DFT results

- FeSi-type RuSi [P213]: PBE (remark: doubtful) C11 294.2 GPa, C12 164.9 GPa, isotropic Poisson ratio (VRH) 0.292, v_L (polycrystal) 6.506 km/s
- AgH4Na3O4 [Cm, No. 8], under uniaxial strain of -2.25% in the [010] direction: PBEsol average electron effective mass 0.42 m0
- S2Ti, two-dimensional (2D) nanosheet: GFN1-xTB (tight binding) computed lowest direct bandgap 0.498 eV
- O4TaV [I-4m2, No. 119], ε_biax = -1% in the (110) plane: MACE-MPA-0 (machine-learned potential) E_strained − E_unstrained 1.399 meV/atom, mean biaxial stress (tension positive) -1.743 GPa
- cinnabar HgTe, ε_biax = +1.5% in the (0001) plane: PBEsol (remark: without LO-TO splitting) ω_max(Γ) 166 cm-1; vs observed: HgTe (zinc blende, F-43m): highest zone-centre phonon 116 cm⁻¹ (film, 1.5 K, resonant Raman scattering)
- GeO6Zr2 [P-3m1, No. 164]: SevenNet-l3i5+D3(BJ) (machine-learned potential) cell volume per atom 10.6 Å³/atom
- theta-Al2O3, ε_biax = -2% in the (001) plane: SevenNet-0+D3(BJ) (machine-learned potential) cell volume per atom 9.2 Å³/atom; vs observed: unstrained Al2O3 (C2/m): volume 9.37 Å³/atom (diffraction)
- HfZr3O8 [Amm2], +1% uniaxial strain along [100]: PBEsol (remark: doubtful) hole effective mass (harmonic mean over directions) 1.566 m0